Simulation summary

HSE06 hybrid DFT run on Fe₂YMg₂ [I4/mmm] finished: magnetization M = 1.04 Bohr magnetons per atom
HSE06 hybrid DFT run on CuCsFr₂F₆ [Fm-3m] finished: magnetization M = 0.20 Bohr magnetons per atom
HSE06 hybrid DFT run on MnGe₄ [Im-3m] finished: magnetization M = 0.77 Bohr magnetons per atom
HISS run on Bi₂CeLi₃ [P-3m1], -0.75% biaxial strain in the (10-10) plane finished: magnetization M = 0.17 Bohr magnetons per atom
r2SCAN meta-GGA run on GaCoSc₂ [P4/mmm] finished: magnetization M = 0.21 Bohr magnetons per atom
GGA-PBEsol run on Co₂Dy₂Mg [Immm], at 1.5 GPa finished: magnetization M = 1.97 Bohr magnetons per atom
WC run on HfCrC [P3m1] finished: magnetization M = 0.31 Bohr magnetons per atom
HSE06 hybrid DFT run on TiCrNaS₄ [Cm], at 2.5 GPa finished: magnetization M = 0.43 Bohr magnetons per atom
HSE06 hybrid DFT run on Al₂NiS₄ [C2/m] finished: magnetization M = 0.00 Bohr magnetons per atom
r2SCAN meta-GGA run on BiIrSr₂O₆ [P-1], on the lattice of Ba2IrBiO6 (remark: doubtful) finished: magnetization M = 0.20 Bohr magnetons per atom
DFT-LDA run on Mn2Al2Ge [P-3m1] finished: magnetization M = 0.75 Bohr magnetons per atom
LDA+U run on ZnCoSr₂O₂Se₂ [P3m1], -1% uniaxial strain along [11-20] (remark: not the ground state) finished: magnetization M = 0.38 Bohr magnetons per atom
WC run on full-Heusler GaMnCo₂, -1% biaxial strain in the (111) plane finished: magnetization M = 1.02 Bohr magnetons per atom [expt.: unstrained GaMnCo2 (Fm-3m): saturation moment per atom 1.035 μB (5 K, magnetometry)]
GGA-PBEsol run on InPdNi₂ [P4/mmm], on the lattice of Ni2AuIn finished: magnetization M = 0.10 Bohr magnetons per atom
GGA-PBEsol run on Mn₂Zn₂S₃Te [Pm] finished: magnetization M = 0.01 Bohr magnetons per atom
vdW-DF run on Ca2ZrFeO6 [Fm-3m], on the lattice of Ba2ZrFeO6 finished: magnetization M = 0.31 Bohr magnetons per atom
r²SCAN+rVV10 run on chromium ditelluride [Pa-3] finished: magnetization M = 0.95 Bohr magnetons per atom [expt.: CrTe2 (P-3m1): saturation moment per atom 0.7 μB (magnetisation)]
r2SCAN meta-GGA run on SnZrFeLiO₆ [R3] (remark: not the ground state) finished: magnetization M = 0.50 Bohr magnetons per atom
r2SCAN meta-GGA run on theta-MnN [I4/mmm], -3% uniaxial strain along [110] finished: magnetization M = 0.00 Bohr magnetons per atom
r²SCAN+rVV10 run on CoNiHg2 [P4/mmm] (remark: not the ground state) finished: magnetization M = 0.44 Bohr magnetons per atom
HSE06 hybrid DFT run on manganese metasilicate [R-3], -0.8% biaxial strain in the (0001) plane finished: magnetization M = 0.00 Bohr magnetons per atom
r²SCAN+SOC run on Rh3Co [Pm-3m] finished: magnetization M = 0.95 Bohr magnetons per atom
WC run on Co₃CdO₄ [R-3m] (remark: not the ground state) finished: magnetization M = 1.11 Bohr magnetons per atom
BLYP+SOC run on FeSi2 [I4/mcm] (remark: not the ground state) finished: magnetization M = 0.31 Bohr magnetons per atom
GGA-PBEsol run on MnCrCaP₂ [I-4m2], +3% biaxial strain in the (100) plane finished: magnetization M = 0.62 Bohr magnetons per atom
DFT-LDA run on Ni₁₀CoMn [C2/m] finished: magnetization M = 0.90 Bohr magnetons per atom
PBEsol+SOC run on rhombohedral lanthanum ferrite, +2.4% biaxial strain in the (0001) plane finished: magnetization M = 0.77 Bohr magnetons per atom [expt.: unstrained LaFeO3 (orthorhombic perovskite, Pnma): saturation moment per atom 0.0088 μB (single crystal, in a saturating field, weak ferromagnetic moment of canted antiferromagnet)]
SCAN+rVV10 run on Al₃MnTiHf₂ [P6mm], +2% uniaxial strain along [11-20] (remark: doubtful) finished: magnetization M = 0.30 Bohr magnetons per atom
LDA+U run on Fe₃LaSr₂O₉ [P-3m1] finished: magnetization M = 0.87 Bohr magnetons per atom
r²SCAN+rVV10 run on AlNiO₃ [R-3] finished: magnetization M = 0.20 Bohr magnetons per atom
HSE06 hybrid DFT run on manganese aluminum boride MAB phase [Cmmm], -2% uniaxial strain along [100] finished: magnetization M = 0.20 Bohr magnetons per atom
TASK run on Pd₅CuTi₂ [I4/mmm], -2.4% biaxial strain in the (001) plane finished: magnetization M = 0.16 Bohr magnetons per atom